When hexagonal Ta$_{2}$CN (space group P-6m2) is calculated with DFT (PBE), the calculated E$_{gap}$ is 0.00 eV.

We ran DFT (PBEsol) on Rb2KInF6 (space group Fm-3m) (+1.2% biaxial strain in the (001) plane) and found that its calculated E$_{gap}$ is 5.33 eV.

When monoclinic CdHg$_{2}$Te$_{3}$ (space group C2) ([100] axis strained uniaxially by -1.5%) is calculated with DFT-LDA (remark: doubtful: it relaxed to a cell whose proportions differ from the given one's by over 8%), the energy relative to the unstrained structure is 0.894 meV/atom and the σ (uniaxial, tension positive) is -0.653 GPa.

We ran DFT-LDA on In2AlPAs2 (space group Cm) (+1.6% uniaxial strain along [010], other dimensions held) and found that its effective mass of electrons is 0.05 m_0.

We ran DFT (PBEsol) on zinc-blende beryllia and found that its calculated E$_{gap}$ is 6.67 eV. When BeO (P63mc) is measured, the band gap is 10.5 eV.

When monoclinic NaLi$_{2}$Sc$_{3}$N$_{3}$Cl$_{3}$ (space group Cm) is calculated with HSE06 hybrid DFT, the calculated smallest valence-to-conduction band gap at the same k-point is 4.854 eV.

When trigonal HfSnS$_{4}$ (space group P-3m1) is calculated with DFT-LDA, the harmonic average of the effective mass of holes over crystal directions is 0.666 m_0.

When Sn4S2TeSe (space group Pm) is calculated with HSE06 hybrid DFT, the calculated E$_{gap}$ is 0.88 eV.

We ran MACE-MPA-0+D3(BJ) (machine-learned potential) on rhombohedral aluminium carbide and found that its V/N is 11.4 Å³/atom. In the lab, it shows a volume of 11.42 Å³/atom (diffraction).

When cubic perovskite barium tin oxide is calculated with rigid-ion Morse (force field), the polycrystalline longitudinal sound velocity is 6.207 km/s, the transverse elastic wave velocity in the polycrystal is 3.581 km/s and the Debye temperature from elastic constants is 490.7 K. In the lab, it shows a longitudinal speed of sound of 6150 m/s (cubic perovskite), a transverse speed of sound of 3.81 km/s (at 95% of the theoretical density, at room temperature, by ultrasonic pulse-echo, on a sintered polycrystal) and a Debye temperature of 522 K (cubic, ceramic, from elastic constants, about 95% dense, ultrasonic pulse-echo).

When B2 YAu is calculated with r2SCAN meta-GGA, the V/N is 23.1 Å³/atom. Experiment gives YAu (Pm-3m) a volume of 22.54 Å³/atom (diffraction).

We ran LDA+SOC on trigonal sodium tetrachloroindate (NaInCl$_{4}$) (space group P3m1) and found that its V/N is 22.5 Å³/atom.

When anduoite (ruthenium diarsenide) ([010] axis strained uniaxially by -0.75%) is calculated with r2SCAN meta-GGA (remark: without LO-TO splitting), the highest-frequency Γ mode without LO–TO splitting is 306 cm^-1.

We ran r2SCAN meta-GGA on orthorhombic lithium tantalate (LiTaO$_{3}$) (space group Pnma) and found that its unit-cell parameter a is 5.084 angstrom, its unit cell dimension b is 8.464 angstrom, its unit cell dimension c is 4.710 angstrom, its ρ is 7.730 g/cm³ and its average nearest-neighbor distance is 1.921 angstrom. Experiment gives LiTaO3 (3m, R3c) a density of 7.45 g/cm³ (single crystal).

We ran DFT (PBEsol) on rock-salt RbBr (space group Fm-3m) and found that its unit-cell parameter a is 6.848 angstrom, its ρ is 3.421 g/cm³, its average nearest-neighbor distance is 3.424 angstrom, its minimum first-shell coordination distance d$_{min}$ of Rb is 3.424 angstrom and its distance from Rb to its farthest first-shell neighbor is 3.424 angstrom. As measured, RbBr (Fm-3m) has a = 6.854 Å (298 K) and a density of 3.35 g/cm³ (cubic, 298 K).

We ran DFT (PBE) on cubic gallium(III) phosphide (GaP) (space group F-43m) (lattice parameters set to InP values) and found that its average nearest-neighbor distance is 2.583 angstrom and its average nearest-neighbor distance at the 4-coordinate Ga site is 2.583 angstrom.

When bridgmanite (MgSiO3) (space group Pnma) is calculated with DFT (PBEsol), the harmonic average of the effective mass of holes over crystal directions is 1.401 m_0.

We ran DFT (PBE) on hexagonal Nd$_{3}$Co$_{13}$B$_{2}$ (space group P6/mmm) and found that its V/N is 13.3 Å³/atom. In the lab, it shows a volume of 13.35 Å³/atom (diffraction).

We ran r2SCAN meta-GGA on tetragonal TaNbO$_{5}$ (space group I4mm) (remark: doubtful: it includes the strain energy of another functional's geometry) and found that its formation energy is -2.76 eV/atom.

We ran DFT (PBEsol) on rhombohedral RuCo$_{3}$Si$_{8}$ (space group R-3m) (pressure: 4 GPa) and found that its V/N is 12.8 Å³/atom.

When rhombohedral InScO$_{3}$ (space group R3c) is calculated with MACE-MPA-0 (machine-learned potential), the V/N is 12.6 Å³/atom.

We ran r2SCAN+D3(BJ) on orthorhombic CuBiSeCl$_{2}$ (space group Cmcm) (lattice parameters set to CuBiSCl$_{2}$ values) and found that its calculated E$_{gap}$ is 1.12 eV. When unstrained CuBiSeCl2 (Pnma) is measured, the band gap is 1.33 eV (powder, 300 K, diffuse reflectance).

We ran rVV10 on trigonal chromium disulfide (CrS$_{2}$) (space group P-3m1) (remark: without LO-TO splitting) and found that its highest-frequency Γ mode without LO–TO splitting is 322 cm^-1.

We ran DFT-LDA on trigonal MgCd$_{3}$Te$_{4}$ (space group P3m1) ([11-20] axis strained uniaxially by +3%) and found that its V/N is 33.2 Å³/atom.